First-principles data

crystal, symmetry, case, functional, remark, result, experiment
GeSi₁₁, #8, -, PBEsol, -, calculated width of the largest electronic gap close to E_F 0.489 eV; calculated gap between the highest occupied and lowest unoccupied levels 0.489 eV, -
delafossite AgAlO₂, #166, "lead atom occupying a silver lattice site, 1 in 7", PBE, -, calculated width of the largest electronic gap close to E_F 1.454 eV; calculated gap between the highest occupied and lowest unoccupied levels 0.000 eV, "undoped AgAlO2 (3-layer polytype, R-3m): band gap = 3.2 eV (powder, diffuse reflectance)"
MgCdPI, #156, under -1% of biaxial strain in the (0001) plane (on the ordered crystal's own axes), LDA, doubtful, calculated width of the largest electronic gap close to E_F 0.685 eV, -
YScO₃, #155, "nitrogen atom occupying an oxygen lattice site (site 1 of 2), 1 in 18", HSE06, -, calculated width of the largest electronic gap close to E_F 2.581 eV; calculated gap between the highest occupied and lowest unoccupied levels 2.486 eV; net spin magnetic moment per cell 1 μB; largest atomic spin magnetic moment 0.552 μB, YScO3 (amorphous): band gap = 6.0 eV (film)
InAlPAs, #6, "tin atom occupying an arsenic lattice site (site 2 of 3), 1 in 6", PBE0, -, calculated width of the largest electronic gap close to E_F 0.666 eV; calculated gap between the highest occupied and lowest unoccupied levels 0.000 eV, -
TaNbO5, Pm, -, PW91, -, calculated width of the largest electronic gap close to E_F 1.692 eV; calculated gap between the highest occupied and lowest unoccupied levels 1.692 eV, -
Ge₅Si₃, #1, -, PBE, -, calculated width of the largest electronic gap close to E_F 0.290 eV; calculated gap between the highest occupied and lowest unoccupied levels 0.290 eV, -
YBi2O4Br, P4/mmm, "Se substituting for Br, 1 in 4", HSE06, "doubtful: the moment doesn't fit the electron count, so bands are partly filled on this k-mesh", calculated width of the largest electronic gap close to E_F 1.497 eV; calculated gap between the highest occupied and lowest unoccupied levels 0.000 eV; net spin magnetic moment per cell 0.500 μB; largest atomic spin magnetic moment 0.316 μB, -